- rock-salt AgCl: GGA-PBEsol Poisson's ratio (Hill) 0.435, polycrystalline longitudinal sound velocity 3.380 km/s, transverse elastic wave velocity in the polycrystal 1.145 km/s, θD^el 142.5 K; vs experimental value: Poisson's ratio 0.41 (cerargyrite), longitudinal speed of sound 3.114 km/s (rock salt, 295 K, Hill average of single-crystal elastic constants, ultrasonic pulse), transverse speed of sound 1.194 km/s (rock salt, 293 K, Hill average of single-crystal constants, ultrasonic pulse), Debye temperature 161 K (single crystal, from elastic constants)
- L12 ScAl₃: LDA Poisson's ratio (Hill) 0.174, polycrystalline longitudinal sound velocity 7.847 km/s, transverse elastic wave velocity in the polycrystal 4.929 km/s, θD^el 636.6 K; vs experimental value: Poisson's ratio 0.201
- α-Sn (Fd-3m): LDA Poisson's ratio (Hill) 0.247, Vickers hardness HV from an empirical formula 4.197 GPa, polycrystalline longitudinal sound velocity 3.719 km/s, transverse elastic wave velocity in the polycrystal 2.156 km/s, θD^el 222.2 K; vs experimental value: Debye temperature 210 K (gray); Sn (I41/amd): Knoop hardness 7.2 kgf/mm² (polycrystal, 25 g load), longitudinal speed of sound 3300 m/s (293 K), transverse speed of sound 1.67 km/s (293 K, isotropic solid); Sn (tetragonal, I41/amd): Poisson's ratio 0.33 (298 K)
- GaP: GGA-PBEsol Poisson's ratio (Hill) 0.241, Vickers hardness HV from an empirical formula 8.011 GPa, polycrystalline longitudinal sound velocity 6.105 km/s, transverse elastic wave velocity in the polycrystal 3.568 km/s, θD^el 433.6 K; vs experimental value: Poisson's ratio 0.31 (single crystal), Knoop hardness 8.34 GPa, longitudinal speed of sound 6.32 km/s (298 K), transverse speed of sound 3.75 km/s, Debye temperature 446 K (sphalerite)
- LaGa₃ (Pm3̄m): GGA-PBEsol Poisson's ratio (Hill) 0.253, polycrystalline longitudinal sound velocity 4.245 km/s, transverse elastic wave velocity in the polycrystal 2.440 km/s, θD^el 291.5 K
- PbLaNi2S6 (Fm-3m): GGA-PBE Poisson's ratio (Hill) 0.429, polycrystalline longitudinal sound velocity 4.304 km/s, transverse elastic wave velocity in the polycrystal 1.521 km/s, θD^el 192.2 K
- Si₃Ge₅ (P4̄3m): GGA-PBE Poisson's ratio (Hill) 0.196, Vickers hardness HV from an empirical formula 8.172 GPa, polycrystalline longitudinal sound velocity 5.869 km/s, transverse elastic wave velocity in the polycrystal 3.609 km/s, θD^el 420.9 K
- Cs2SnF6 (Fm-3m): GGA-PBEsol Poisson's ratio (Hill) 0.323, polycrystalline longitudinal sound velocity 2.236 km/s, transverse elastic wave velocity in the polycrystal 1.143 km/s, θD^el 137.6 K
- Si: LDA Poisson's ratio (Hill) 0.231, Vickers hardness HV from an empirical formula 9.545 GPa, polycrystalline longitudinal sound velocity 8.739 km/s, transverse elastic wave velocity in the polycrystal 5.168 km/s, θD^el 631.0 K; vs experimental value: Poisson's ratio 0.28 (298 K), microindentation hardness 1150 kgf/mm², longitudinal speed of sound 8433 m/s (diamond structure), transverse speed of sound 5.84 km/s (approximate, anisotropic), Debye temperature 630 K (approximate, rounded value)
- WV₂ (Fd3̄m): r²SCAN Poisson's ratio (Hill) 0.322, polycrystalline longitudinal sound velocity 5.831 km/s, transverse elastic wave velocity in the polycrystal 2.991 km/s, θD^el 413.2 K
- B2 IrAl: GGA-PBE Poisson's ratio (Hill) 0.329, polycrystalline longitudinal sound velocity 5.134 km/s, transverse elastic wave velocity in the polycrystal 2.592 km/s, θD^el 361.3 K
- α-ZnCl₂: GGA-PBE (remark: doubtful) Poisson's ratio (Hill) 0.219